First-principles data

crystal; symmetry; system; method; V/N [Å³ per atom]; measured
monoclinic yttrium scandium nitride YSc2N3; C2/c; -; PET-OMat-S (machine-learned potential); 12.6; -
orthorhombic cesium sodium cobalt oxide CsNaCoO2; Cccm; -; PBE+U; 17.2; -
orthorhombic lead tin chromium sulfide Pb2SnCrS6; Amm2; -; PBEsol; 25.4; -
hexagonal molybdenum monophosphide (MoP); P-6m2; -; BLYP; 15.3; volume 14.35 Å³/atom (diffraction)
orthorhombic ordered PtGe0.5Si0.5; Pmc21; +2% biaxial strain in the (001) plane; PBE; 16.5; -
BaPbTi2O6; I4mm; -; PBE; 14.3; -
LiCo6P4; P-6m2; +1.5% biaxial strain in the (10-10) plane; PET-OMAD-S (machine-learned potential); 11.0; -
rhombohedral In5Sb4Bi; R3m; +0.8% biaxial strain in the (0001) plane; PBEsol; 35.7; -
triclinic lithium manganese oxide Li2Mn3O6; P-1; -; PBE+U; 10.3; -
trigonal gallium aluminum nitride Ga2AlN3; P-3m1; at 8 GPa; LDA; 8.6; -
tetragonal tungsten iridium oxide WIrO6; P4/mmm; +0.5% biaxial strain in the (100) plane; PET-MAD-S 1.6 (machine-learned potential); 13.5; -
fluorite-type silicon(IV) oxide; -; -; PBEsol; 7.9; SiO2 (P3121): volume 12.58 Å³/atom (diffraction)
monoclinic ordered HgSe0.4Te0.6; C2; -3% biaxial strain in the (001) plane; LDA; 29.6; -
In4P3As; Amm2; -; WC; 25.9; -
orthorhombic titanium niobium molybdenum nitride TiNbMoN3; Imm2; -; PET-OMat-S (machine-learned potential); 10.3; -
hcp elemental rhodium; P63/mmc; -; GFN1-xTB (tight binding); 14.4; Rh (Fm-3m): volume 13.75 Å³/atom (diffraction)